Simulation summary

- WMoS2Se2 in P3m1, -1.5% biaxial strain in the (0001) plane: GW (G0W0@PBE) calculated direct band gap 2.132 eV; vs expt.: WMoS2Se2 (alloy, P63/mmc): optical gap = 1.74 eV (nanostructure, UV-Vis absorbance)
- indium scandium nitride In5ScN6 in P31m, in the unit cell of In5AlN6: r²SCAN me* 0.17 mₑ
- VCl3, sheet, +2.4% biaxial strain in its plane: BLYP magnetic moment per atom 0.5 μ_B/atom
- rutile NiF2: PBEsol+U calculated band gap 4.5 eV; vs expt.: band gap = 9.0 eV
- KLi2AuO2 in Imm2: MACE-MPA-0 (machine-learned potential) V/N 16 Å³ per atom
- filled skutterudite LaRu4P12: PBE (remark: doubtful) density of states within about 0.4 eV of the Fermi energy 0.186 states/eV per atom
- copper oxide CuO, 2D sheet: PBE workfunction 4.9 eV
- lithium scandium fluoride LiScF4 in R-3m, at p = 7.5 GPa: r²SCAN calculated direct band gap 6.479 eV
- sodium gallium zirconium oxide NaGaZr2O6 in P4/mmm: MACE-MPA-0 (machine-learned potential) (remark: without LO-TO splitting) top zone-centre optical mode 709 cm⁻¹
- barium titanium lead oxide Ba2TiPbO6 in P4/mmm: PBEsol formation enthalpy -2.5 eV per atom
- lanthanum gadolinium vanadium oxide LaGdV2O6 in P4/mmm: PBEsol+U (remark: not the ground state; doubtful) density of states within about 0.2 eV of the Fermi energy 0.627 states/eV per atom, spin polarization around the Fermi energy 49.34 %, largest local spin magnetic moment μ_spin 6.919 Bohr magnetons
- iron cobalt oxide Fe2Co3O5 in C2/m: r²SCAN largest local spin magnetic moment μ_spin 3.830 Bohr magnetons
- MnSnS2 in C2/m: PBE V/N 21 Å³ per atom
- magnesium scandium niobium oxide Mg2ScNbO6 in Pmm2: PBE calculated band gap 2.6 eV
- strontium platinum arsenide SrPt2As2 in P4/nmm: MS2 (remark: doubtful) density of states within about 0.2 eV of the Fermi energy 0.608 states/eV per atom
- In2SeS in P-3m1: GW (G0W0@PBE) calculated band gap 1.2 eV
- tungsten molybdenum nitride WMo5N6 in C2/m: PBEsol shortest W nearest-neighbour distance 2.151 angstrom, maximum first-shell bond length around tungsten 2.154 angstrom
- ZrGeO4 in I-4m2: SevenNet-0 (machine-learned potential) formation enthalpy -2.4 eV per atom
- indium gallium aluminum phosphide InGaAlP3 in P3m1, (0001) in-plane biaxial strain of +2%, no out-of-plane cell relaxation: AM05 E_strain 9.540 meV per atom, mean in-plane stress σ∥ (positive = tensile) 3.389 GPa
- NiAg7 in Cmmm: PET-OMat-S (machine-learned potential) B0 99 GPa
- Cu4SnSiO8 in P2/m, (001) in-plane biaxial strain of -1.5%: PBE E_strain 3.813 meV per atom, mean in-plane stress σ∥ (positive = tensile) -3.675 GPa
- CsCl-type LaZn in Pm-3m, (111) in-plane biaxial strain of -2%: PBE minimum optical phonon frequency ω_min at the Γ point (imaginary modes negative) 109.1 cm⁻¹
- In2SbCl, sheet: r²SCAN (remark: doubtful) hole effective mass mh* harmonically averaged over directions 2.401 mₑ
- indium gallium aluminum nitride In3GaAl2N6 in P3m1, P3m1-ordered, unlike-pair fraction 25%: PBEsol V/N 13 Å³ per atom